DFT results

monoclinic In4Ga2As3Sb3 (space group Pm), neutral Ga(As) defect (site 2 of 3), 24-atom cell, from the pure elements by OFR2 (remark: doubtful: it includes the strain energy of another functional's geometry) → energy of formation 1.26 eV
monoclinic LaSbO4(001) slab (space group C2/c), 6.1 Å film by HISS → electron affinity (EA) 2.68 eV
CaTaIr (space group P4/nmm), (100) surface, 11.1 Å film by r²SCAN → average nearest-neighbor distance ⟨d_NN⟩ 2.735 angstrom, slab thickness d between the centres of the outermost atoms 8.906 angstrom, minimum nearest-neighbour distance 2.425 angstrom
tetragonal ScNi2Au (space group P4/mmm), neutral v(Au) defect, 32-atom cell, from the pure elements by vdW-DF (remark: doubtful: it includes the strain energy of another functional's geometry) → energy of formation 1.26 eV
trigonal ordered In0.5Ga0.5Se (space group P3m1), Br(Se) defect (site 4 of 4), 1 in 16 by HSE03 → computed widest band gap in the vicinity of the Fermi level 0.853 eV, computed E_gap (HOMO-LUMO) 0.000 eV
ε-TaN (space group P-62m) by r²SCAN → lattice parameter a 5.210 angstrom, lattice parameter c 2.913 angstrom; vs expt.: a = 5.191, c = 2.906 Å (ε, hexagonal)
tetragonal Hf5Mn4Ga(110) slab (space group P4/mmm), 8.9 Å film by HISS → computed E_gap 0.00 eV
triclinic ordered MgZr0.75Ti0.25O3 (space group P-1) by r²SCAN → E_form -3.26 eV per atom
orthorhombic Mg2PtPd3(100) slab (space group Cmmm), 6.0 Å film by v2-sregTM → average DOS within approximately ±0.2 eV of the Fermi level 0.654 states/eV per atom
Ir6InAl (space group P4/mmm), neutral Al-on-Ir antisite (next to 4 Al and 8 Ir), 32-atom cell by r²SCAN → average DOS within approximately ±0.4 eV of the Fermi level 0.904 states/eV per atom
cubic Ba2YPdO6 (space group Fm-3m), Sc(Y) defect, 1 in 4 by GGA-PBEsol → substitutional energy 0.03 eV
monoclinic ordered TaWS3.5Se0.5 (space group Cm), sheet, 1 layer by DFT-LDA (remark: doubtful) → ionisation energy 5.99 eV
orthorhombic CaMgGe(001) slab (space group Pnma), 8.3 Å film by DFT-LDA → electron affinity (EA) 2.58 eV
Ta3NbV6Si6 (space group Amm2), Pb substituting for V (14-fold site), 16.7% Pb by HSE → average DOS within approximately ±0.4 eV of the Fermi level 0.470 states/eV per atom
orthorhombic Ca2HfO4 (space group Pbam) by HSE → computed E_gap 5.50 eV
rhombohedral Sc2BiTe (space group R-3m) by HSE → computed E_gap 0.00 eV
rhombohedral VTe2H (space group R3m), sheet, 1 layer by r2SCAN+D3(BJ) → E_form -0.23 eV per atom
SrCuSF (space group P4/nmm), (100) surface, 9.7 Å film by r²SCAN → ionisation energy 3.75 eV
monoclinic Ba2Al(110) slab (space group C2/m), 8.8 Å film by r2SCAN+rVV10 (remark: doubtful: it includes the strain energy of another functional's geometry) → E_surf 0.37 J/m^2
Zr2CoGa (space group P21/m), (010) surface, 5.6 Å film by r²SCAN → E_vac − E_F 3.92 eV
tetragonal Rh4Cu (space group I4/m) by OFR2 → average DOS within approximately ±0.2 eV of the Fermi level 1.170 states/eV per atom
tetragonal CuGa5Te8 (space group P-42m), neutral Cu(Ga) defect (site 1 of 2), 28-atom cell, from the pure elements by MACE-MPA-0 (machine-learned potential) → energy of formation 0.67 eV
monoclinic Hf3NbPt4Ge4 (space group Pm) by MACE-MPA-0 (machine-learned potential) → polycrystalline transverse sound velocity 2.273 km s⁻¹, elastic Debye temperature θ_D 296.7 K
UCd2O5 (space group C2/c), neutral U interstitial, 32-atom cell by GGA-PBEsol → total spin moment m_s of the cell 5.942 μB
monoclinic HfVO4 (space group P2/c) by r²SCAN → lattice parameter a 4.847 angstrom, b 5.115 angstrom, lattice parameter c 5.000 angstrom
tetragonal In2AlPSb2(100) slab (space group I-4m2), 8.8 Å film by HISS+SOC → computed E_gap 1.49 eV
hexagonal MoTe2 (space group P-6m2) by DFT-LDA → computed minimum vertical band gap 1.069 eV; vs expt.: MoTe2 (P63/mmc): smallest direct gap = 1.06 eV (roughly, as the A exciton's energy, at an unstated temperature, by spectroscopic ellipsometry, on exfoliated multilayer flakes)
hexagonal ZrRhGa(10-10) slab (space group P-62m), 6.2 Å film by vdW-DF2 (remark: doubtful: it includes the strain energy of another functional's geometry) → E_surf 1.54 J/m^2
monoclinic CoCu2Al4(001) slab (space group C2/m), 8.0 Å film by GGA-PBEsol → average DOS within approximately ±0.2 eV of the Fermi level 0.516 states/eV per atom
LuZnSn2 (space group P4/nmm) by SevenNet-0 (machine-learned potential) → E_form -0.40 eV per atom
Ti4Ir2Co (space group R-3m), (10-11) surface, 10.9 Å film by r²SCAN (remark: doubtful) → E_vac − E_F 3.60 eV
rhombohedral Be17Ta2 (space group R-3m), neutral Be(Ta) defect, 38-atom cell by HISS → average DOS within approximately ±0.4 eV of the Fermi level 0.118 states/eV per atom